Task: estimate the RPA@r2SCAN result for FeMn₅ in P6̄2m, hexagonal.
Answer: formation energy 0.04 eV per atom

Task: estimate the BEEF-vdW result for CdLiPS₄ in I4̄, tetragonal.
Answer: calculated band gap 2.92 eV

Task: estimate the PBEsol result for In₄AuAgCa₆ in I4/mmm, tetragonal.
Answer: formation energy -0.51 eV per atom

Q: What does PBEsol+DMFT give for TiSeTe in P-3m1?
A: The calculated band gap is 0.00 eV.

Task: estimate the HSE06 result for LiHfRhSi in F-43m.
Answer: calculated band gap 2.21 eV

Task: estimate the DSH result for Cd₃PbSe₂S₂ in C2, monoclinic.
Answer: calculated band gap 2.47 eV

Q: What does r2SCAN give for PbSn₃Si₂ in Imm2, orthorhombic (+1.2% biaxial strain parallel to (100)) (remark: without LO-TO splitting)?
A: The highest zone-center phonon frequency is 319 cm⁻¹.

Q: What does PBEsol give for SnSiGe₂ in P3m1, trigonal (uniaxially strained by +4.5% along [11̄00], zero transverse strain)?
A: The energy relative to the unstrained cell is 17.47 meV/atom and the uniaxial stress, positive in tension is 4.687 GPa.

Q: What does PBEsol give for Mg6Se2TeS3 in P1 (remark: doubtful)?
A: The hole mass (harmonic mean over directions) is 0.665 m_e.

Task: estimate the HISS result for VSeBr in P21/m (at 2 GPa).
Answer: calculated band gap 1.19 eV

Task: estimate the PBEsol result for Zn₂Pb₃Te₅ in C2/m, monoclinic.
Answer: density 7.995 g/cm³, mean distance to the nearest neighbour 2.884 Å, lattice constant a 14.32 Å, lattice constant b 4.386 Å, lattice constant c 10.75 Å and β of the conventional cell 121.2 °

Q: What does PBEsol give for GaV₄Ge in P4/mmm, tetragonal?
A: The resistivity at 300 K is 32.9 μΩ cm.

Task: estimate the HISS result for V₂W₂SSe₇ in P3m1, trigonal.
Answer: net magnetic moment 0.17 μB per atom

Q: What does TM give for NiV in P4/mmm, tetragonal?
A: The calculated band gap is 0.00 eV.

Task: estimate the PBEsol result for K₄STe in R3̄m, rhombohedral.
Answer: bulk modulus 17 GPa

When AgI (P6mm) is measured, the volume is 34.45 Å³/atom (diffraction).
Q: What does rVV10 give for AgI in Cmme, orthorhombic?
A: The volume is 34.5 Å³ per atom.

Q: What does r2SCAN give for Sc₂RbCl₇ in Cmmm, orthorhombic (+3% biaxial strain parallel to (001))?
A: The longest distance from Rb to its first shell of neighbours is 3.527 Å and the strain normal to the (001) plane is -0.827 %.

Q: What does HISS give for In₂Sc₃YN₆ in P3m1, trigonal (+4.5% biaxial strain parallel to (101̄0)) (remark: without LO-TO splitting)?
A: The highest zone-center phonon frequency is 655 cm⁻¹.

Q: What does r2SCAN give for LiBaScP2 in I-4m2?
A: The volume is 23.7 Å³ per atom.

Q: What does GAM give for MoVC in P21/m?
A: The density of states within about 0.2 eV of the Fermi level is 0.503 states/eV per atom.

Task: estimate the PET-OMat-S (machine-learned potential) result for BaCN₂ in R3̄m, rhombohedral.
Answer: volume 21.1 Å³ per atom

Q: What does r2SCAN give for Co₂YP₂ in I4/mmm, tetragonal (-2.4% biaxial strain parallel to (100))?
A: The calculated band gap is 0.00 eV.

Q: What does PBEsol give for TaHfWMo in P4mm?
A: The density of states within about 0.2 eV of the Fermi level is 1.154 states/eV per atom, the mean Fermi velocity is 4.900 10⁵ m/s, the shear modulus (Hill average) is 52.02 GPa, the Young's modulus (Hill average) is 144.0 GPa, the elastic constant C11 is 289.2 GPa and the elastic constant C12 is 183.7 GPa.

In the lab, unstrained TaLi3O4 (alloy, Fm-3m) shows a smallest direct gap of 4.95 eV (diffuse reflectance).
Q: What does HSE06 give for TaLi₃O₄ in C2/m, monoclinic (+2% biaxial strain parallel to (001))?
A: The calculated smallest direct gap is 4.072 eV.

Task: estimate the PBEsol result for TiZr3O8 in I-42m.
Answer: calculated band gap 3.43 eV

Task: estimate the SG4 result for MgYAl4 in Immm.
Answer: calculated band gap 0.00 eV

Task: estimate the PBEsol result for Zn₂La₄SrBaO₁₀ in I422, tetragonal.
Answer: volume 14.7 Å³ per atom

Task: estimate the MS2 result for InIrNb in P6̄2m, hexagonal.
Answer: volume 16.9 Å³ per atom

Q: What does CAM-B3LYP give for Li₄K₄Te₃Se in Pm, monoclinic (remark: doubtful: it includes the strain energy of another functional's geometry)?
A: The energy of mixing from KLiTe and KLiSe in the Pnma structure is 10.05 meV/atom.

Task: estimate the Stillinger-Weber (force field) result for Cd5SeTe4 in R3m.
Answer: shear modulus (Hill average) 21.53 GPa, Young's modulus (Hill average) 55.63 GPa, elastic constant C11 75.51 GPa, elastic constant C12 30.57 GPa, elastic constant C13 27.70 GPa and elastic constant C33 78.60 GPa

Task: estimate the Stillinger-Weber (force field) result for Zn5S3Te2 in C2 (-3% uniaxial strain along [010]) (remark: without LO-TO splitting).
Answer: highest zone-center phonon frequency 443 cm⁻¹

Q: What does rMS-RPBEl give for ZnMnBaF₆ in P312, trigonal?
A: The volume is 17.0 Å³ per atom.